At the PET-MAD-S 1.6 (machine-learned potential) level, ZrW2C3 in P-3m1, trigonal shows an arithmetic mean of the Voigt and Reuss shear moduli of 146.7 GPa, a Hill Young's modulus EH of 376.0 GPa, a second-order elastic constant C11 of 472.7 GPa, a second-order elastic constant C12 of 191.8 GPa, a second-order elastic constant C13 of 203.0 GPa and a second-order elastic constant C33 of 441.3 GPa.
At the MACE-MPA-0 (machine-learned potential) level, rock-salt GeC in Fm-3m, cubic shows an energy relative to the P63mc phase of 839.8 meV atom⁻¹.
According to PBEsol, ZnMnO2 in P3m1, trigonal (+1.6% strain applied along the [1-100] axis) (remark: not the ground state) has a magnetic moment per atom of 1.24 Bohr magnetons per atom.
According to mBJ, PbCu2O2 in C2/c, monoclinic (under +2.25% shear between [001] and [010]) has a calculated bandgap of 0.55 eV. Experiment gives unstrained PbCu2O2 (C2/c) a band gap of 1.7 eV (powder, optical measurement).
According to LDA, face-centered cubic Hf has an electronic DOS g(EF) of 1.429 states/eV per atom and a mean carrier speed at the Fermi energy of 4.891 10⁵ m/s.
According to r²SCAN, cubic AlAs has a calculated minimum vertical band gap of 2.634 eV. Measurements on it find a smallest direct gap of 3.13 eV (Gamma-Gamma).
At the PBEsol level, Co8Ge5Si3 in R3, rhombohedral shows a D(E) averaged from about 0.4 eV below to about 0.4 eV above EF of 0.468 states/eV per atom.
At the PBE level, TaSi3C2Ge2 in P3m1, trigonal (remark: doubtful: it includes the strain energy of another functional's geometry) shows a ΔHf of 0.19 eV atom⁻¹.
At the LDA level, ZrHfCl8 in P2, monoclinic shows a calculated bandgap of 3.47 eV.
According to LDA, CuAg in P4/mmm, tetragonal (+1.5% strain applied along the [001] axis) (remark: doubtful: the k-mesh, or the interpolation on it, may be too coarse) has an elastic strain energy of 0.825 meV atom⁻¹ and an axial stress under uniaxial loading (tensile positive) of 1.200 GPa.
At the PBEsol level, Cu2NiPt in R3m, rhombohedral shows an a-axis lattice constant of 2.618 Å, a lattice parameter c of 24.73 Å, a theoretical density of 12.92 g/cm³ and an average distance from each atom to its closest neighbor of 2.509 Å.
According to SevenNet-l3i5 (machine-learned potential), ZrHfO4 in P21/m, monoclinic has an arithmetic mean of the Voigt and Reuss shear moduli of 39.44 GPa, a Hill Young's modulus EH of 108.0 GPa, a Voigt-Reuss-Hill Poisson ratio ν_VRH of 0.369, a vL (polycrystal) of 4.869 km/s, a transverse elastic wave velocity in the polycrystal of 2.218 km/s and a Debye temperature from elastic constants of 329.6 K.